MACE-MPA-0 (machine-learned potential) predicts that SnGeSb4Te8 in C2/m, #12 (-2.4% biaxial strain in the (100) plane) has an average volume per atom of 31 Å^3/atom.
PBE+D3(BJ) predicts that NbWS2Se2 in P3m1, #156 has an average volume per atom of 19 Å^3/atom.
DFT (PBE) predicts that In2Sc2YN5 in Imm2, #44 (+1.6% biaxial strain in the (001) plane) has an average volume per atom of 13 Å^3/atom.
PET-OMat-S (machine-learned potential) gives Cd2ZnS2Se in P3m1, #156 an average volume per atom of 25 Å^3/atom.
Tersoff (force field) predicts that SiGe in R3m (+0.5% biaxial strain in the (0001) plane) has an average volume per atom of 21 Å^3/atom.
revPBE gives TiZr3O8 in P-4m2, #115 (at 10 GPa) an average volume per atom of 11 Å^3/atom.
DFT (PBE) predicts that TaNbC2 in P-6m2 has an average volume per atom of 12 Å^3/atom.
DFT (PBE) predicts that AgLaO3 in Pm-3m, #221 (at 5 GPa) has an average volume per atom of 13 Å^3/atom.
DFT-LDA gives CuAu-type GaInP2 an average volume per atom of 22 Å^3/atom.
DFT (r2SCAN) gives B2 AuLu in Pm-3m, #221 (-1% biaxial strain in the (111) plane) an average volume per atom of 21 Å^3/atom. When unstrained AuLu (Pm-3m) is measured, the volume is 21.35 Å³/atom (diffraction).
TPSS predicts that HgCdSeTe in P3m1, #156 (-3% biaxial strain in the (0001) plane) has an average volume per atom of 32 Å^3/atom.
GFN1-xTB (tight binding) predicts that Ir (iridium) (at 4.5 GPa) has an average volume per atom of 15 Å^3/atom. Experiment gives Ir (Fm-3m) at ambient pressure a volume of 14.15 Å³/atom (diffraction).